Computed values

With r²SCAN, we obtain for intermetallic TiRhCu2 [I4/mmm] a cell length a of 3.570 Å, a c-axis lattice parameter of 8.139 Å, a mass density of 8.895 g/cm^3 and an average nearest-neighbor distance ⟨dNN⟩ of 2.524 Å.

Calculations on Ga2Mg2S2Se3 [P-3m1] with LDA yield a volume of 21 A^3/atom.

Calculations on intermetallic ScMnPt2 [I4/mmm] (with the lattice vectors of TiMnPt2) with r²SCAN yield an average nearest-neighbor distance ⟨dNN⟩ of 2.741 Å and a mean distance between the scandium site and the 12 closest atoms of 2.767 Å.

Calculations on Cd3Hg2S5 [R3m] (-2% uniaxial strain along [0001]) with PBEsol yield a volume of 25 A^3/atom.

Calculations on ZrCoAl5 [P4/mmm] with PBEsol yield a lowest optical-branch frequency at the BZ center (negative for an imaginary mode) of 171.5 cm-1, a phonon contribution to the basal-plane electrical resistivity at room temperature of 8.256 μΩ·cm, a phonon contribution to the c-axis resistivity at room temperature of 14.59 μΩ·cm, an e-ph coupling constant of 0.198 and a mean free path le of conduction electrons at room temperature of 16.43 nm.

With MACE-MPA-0 (machine-learned potential), we obtain for Li2TlAsS4 [I-42m] a bulk modulus of 24 GPa.

With SevenNet-l3i5 (machine-learned potential), we obtain for the yttrium hafnium oxide Y3HfO [Pm-3m] a bulk modulus of 89 GPa.

Calculations on Sc2Se3 [R-3c] with r²SCAN yield an electron band mass of 1.08 m₀.

With MS0, we obtain for zincblende SiGe [F-43m] (uniaxially strained by +1% along [110], zero transverse strain) a computed Eg (direct) of 2.551 eV.

Calculations on the magnesium cadmium zinc oxide MgCd2Zn2O5 [R3m] (-1% biaxial strain parallel to (10-10)) with HISS yield a computed band gap of 2.6 eV.

With LDA, we obtain for cubic BiAgCs2Cl6 a computed band gap of 1.5 eV. In the lab, it shows a band gap of 2.77 eV (cubic double perovskite, powder, optical absorption).

Calculations on Sb2S2Te [R-3m] with rev-vdW-DF2 (remark: without LO-TO splitting) yield a highest Γ-point phonon frequency of 249 cm-1.

With r²SCAN, we obtain for wolframite-type TaScO4 [P2/c] (uniaxially strained by +2% along [100], zero transverse strain) a static dielectric constant ε0 of 24.

With HSE06, we obtain for GeSi7 [Pmm2] a computed band gap of 1.1 eV.

Calculations on intermetallic Fe8Ga [I4/mmm] with PBEsol yield a magnetization M of 1.8 μB/atom.

Calculations on intermetallic Mn3Ga2Al [Cmmm] (+1.5% [010]/[001] shear strain) with PET-OMat-S (machine-learned potential) (remark: without LO-TO splitting) yield a highest Γ-point phonon frequency of 318 cm-1.

Calculations on full-Heusler NbFe2Al [Fm-3m] (+2% biaxial strain in the (110) plane) with r²SCAN yield a lowest optical-branch frequency at the BZ center (negative for an imaginary mode) of 227.9 cm-1.

With r²SCAN, we obtain for Bi3YO4Se2 [Amm2] (+0.5% biaxial strain parallel to (001)) an E_strain of 0.671 meV per atom and an average in-plane stress (tensile positive) of 1.112 GPa.

Calculations on the aluminum zirconium oxide Al2ZrO5 [Cmcm] ((001) in-plane biaxial strain of +1%, no out-of-plane cell relaxation) with GW (G0W0@r2SCAN) yield a computed Eg (direct) of 7.179 eV.

With vdW-DF-cx, we obtain for the scandium aluminum tantalum oxide ScAlTa2O8 [Imm2] a computed Eg (direct) of 2.786 eV.

Calculations on the cadmium beryllium telluride Cd4BeTe5 [R3m] with AM05 yield a computed Eg (direct) of 0.861 eV.

Calculations on Ruddlesden-Popper ZrBa2O4 (uniaxial [100] strain of -1%) with HSE06 yield a computed Eg (direct) of 4.801 eV.

With AM05, we obtain for the cesium potassium indium oxide CsKIn2O2 [Cm] (+3.6% [001]/[010] shear strain) a computed Eg (direct) of 1.397 eV.

With HLE16, we obtain for CaB2GeO6 [R-3] a mean clamped-ion dielectric constant of 2.884, a static refractive index n(0) averaged over directions of 1.698 and a linear birefringence (e-ray index minus o-ray index) of -0.140.